1. AlGa3As2Sb2 in R3m: r2SCAN meta-GGA length of lattice vector a 4.188 Å, c 40.97 Å, crystallographic density Dx 5.039 g/cm³, ⟨dNN⟩ 2.522 Å
2. Sc2CS in P6_3/mmc: DFT (PBEsol) length of lattice vector a 3.410 Å, c 11.82 Å, crystallographic density Dx 3.740 g/cm³, ⟨dNN⟩ 2.392 Å
3. CrHfAs2 in P-3m1, -2% biaxial strain in the (0001) plane: r2SCAN meta-GGA length of lattice vector a 3.634 Å, c 6.310 Å, crystallographic density Dx 8.752 g/cm³, ⟨dNN⟩ 2.587 Å, distance from chromium to the closest atom in its first coordination shell 2.548 Å, d_max from Cr to its first coordination shell 2.548 Å
4. marcasite FeS2 in Pnnm, at 2 GPa: r2SCAN meta-GGA length of lattice vector a 4.410 Å, b 5.380 Å, c 3.365 Å, crystallographic density Dx 4.990 g/cm³, ⟨dNN⟩ 2.204 Å, distance from sulfur to the closest atom in its first coordination shell 2.197 Å; vs experiment: FeS2 (Pnnm): a = 4.445, b = 5.425, c = 3.386 Å (diffraction, on the paper's own axes); FeS2 (marcasite, Pnnm) at ambient pressure: density 4.9 g/cm³